Rb3NaV2Cl9 (space group C2/m) by r2SCAN+U+rVV10 => electron mass (at 19° from [101]) 5.6 m_e, electron mass (along b) 45 m_e
InGa2Sb3 (space group Cc) by r2SCAN+rVV10 => electron mass (at 3° from the normal to the ab plane) 0.026 m_e, electron mass (across that direction) 0.027 m_e
Ag2PbFeF8 (space group P2/m) by r2SCAN+U => electron mass (along b) 1.5 m_e, electron mass (normal to the ab plane) 9.8 m_e, electron mass (along a) 18 m_e
KSr2IrH8 (space group P-3m1) by DFT-r2SCAN => electron mass (in the ab plane) 1.0 m_e, electron mass (along c) 2.1 m_e
Sr3AlHO4 (space group I4/mcm) by DFT-r2SCAN => electron mass (in the ab plane) 1.3 m_e, electron mass (along c) 0.55 m_e
SrCa3V4O12 (space group Pm) by r2SCAN+U => electron mass (at 16° from [101]) 0.67 m_e, electron mass (at 15° from [10−1]) 0.80 m_e, electron mass (along b) 6.4 m_e
C22H18F4I2N2S2 (space group P-1) by r2SCAN+rVV10 => electron mass (at 10° from b) 1.7 m_e, electron mass (at 29° from [10−1]) 5.3 m_e, electron mass (at 22° from [111]) 16 m_e
Na2RuBr6 (space group P2_1/c) by r2SCAN+rVV10 => electron mass (at 5° from the normal to the ab plane) 13 m_e, electron mass (at 5° from a) 23 m_e
Gd3(BO3)S3 (space group P-1) by DFT-r2SCAN => electron mass (at 8° from [1−10]) 0.51 m_e, electron mass (at 27° from [110]) 0.53 m_e, electron mass (normal to the ab plane) 40 m_e
Hf2PdPtSn2 (space group Pm) by DFT-r2SCAN => electron mass (at 19° from the normal to the bc plane) 0.51 m_e, electron mass (along b) 0.82 m_e, electron mass (at 19° from c) 0.85 m_e
CsNO3 (space group Pmmn) by DFT-r2SCAN => electron mass (along b) 2.1 m_e, electron mass (along c) 4.2 m_e, electron mass (along a) 4.8 m_e
CdS (space group R3m) by r2SCAN+rVV10 => electron mass (in the ab plane) 0.17 m_e, electron mass (along c) 0.16 m_e [experiment: CdS (P63mc): electron mass = 0.21 m_e (single crystal, in the basal plane), electron mass = 0.21 m_e (along c)]
Ba3Rh2H12 (space group P-3m1) by DFT-r2SCAN => electron mass (in the ab plane) 1.0 m_e, electron mass (along c) 1.1 m_e
NiTaO4 (space group P2/c) by r2SCAN+U => electron mass (at 12° from [101]) 0.50 m_e, electron mass (along b) 0.75 m_e, electron mass (at 5° from [10−1]) 6.7 m_e
C14H20N2O (space group P-1) by r2SCAN+rVV10 => electron mass (at 14° from a) 1.9 m_e, electron mass (at 4° from b) 6.7 m_e, electron mass (at 2° from the normal to the ab plane) 15 m_e
Hf(O2)(SO4) (space group Pnma) by DFT-r2SCAN => electron mass (along b) 0.57 m_e, electron mass (along c) 4.7 m_e
Na2Mg3F8 (space group C2/m) by DFT-r2SCAN => electron mass (at 8° from a) 0.59 m_e, electron mass (across that direction) 0.58 m_e
Pb4SnF10 (space group R-3m) by DFT-r2SCAN => electron mass (in the ab plane) 0.75 m_e, electron mass (along c) 0.77 m_e
Y2AgCuO4 (space group P-6m2) by DFT-r2SCAN => electron mass (in the ab plane) 1.4 m_e, electron mass (along c) 0.66 m_e
SrSnSiS4 (space group P2_1/m) by DFT-r2SCAN => electron mass (along b) 0.46 m_e, electron mass (along [101]) 1.1 m_e, electron mass (at 16° from [10−1]) 9.3 m_e
C22H26CdN8O6 (space group P-1) by r2SCAN+rVV10 => electron mass (at 11° from a) 16 m_e, electron mass (at 14° from the normal to the ac plane) 33 m_e
K5OsO6 (space group C2/m) by DFT-r2SCAN => electron mass (at 6° from a) 3.7 m_e, electron mass (at 6° from the normal to the ab plane) 12 m_e, electron mass (along b) 24 m_e
Cm2Br5 (space group P2_1/m) by r2SCAN+rVV10 => electron mass (along b) 8.6 m_e
Ce3InS6 (space group P2_12_12) by DFT-r2SCAN => electron mass (along c) 0.70 m_e, electron mass (along a) 0.83 m_e, electron mass (along b) 2.6 m_e
Cs2ZnTiS4 (space group Fddd) by r2SCAN+rVV10 => electron mass (along a) 1.2 m_e, electron mass (along c) 3.4 m_e, electron mass (along b) 4.8 m_e
Sr2BiIrO6 (space group R-3) by DFT-r2SCAN => electron mass (in the ab plane) 5.4 m_e, electron mass (along c) 12 m_e
CaAlSiN3 (space group P21) by DFT-r2SCAN => electron mass (at 8° from a) 0.77 m_e, electron mass (along b) 0.93 m_e, electron mass (at 8° from the normal to the ab plane) 2.9 m_e
Cs3P2Cl9 (space group P-3m1) by r2SCAN+rVV10 => electron mass (in the ab plane) 0.65 m_e, electron mass (along c) 0.57 m_e
K3Au3Sb2 (space group R-3m) by r2SCAN+rVV10 => electron mass (in the ab plane) 0.15 m_e, electron mass (along c) 4.6 m_e
YSbO4 (space group P2_1/c) by DFT-r2SCAN => electron mass (along b) 0.48 m_e, electron mass (at 2° from the normal to the ab plane) 0.56 m_e, electron mass (at 2° from a) 0.67 m_e
Na2MnAlS4 (space group I-4) by DFT-r2SCAN => electron mass (in the ab plane) 21 m_e, electron mass (along c) 13 m_e
α-Hf(HPO4)2·H2O by r2SCAN+rVV10 => electron mass (along a) 5.1 m_e, electron mass (along b) 7.1 m_e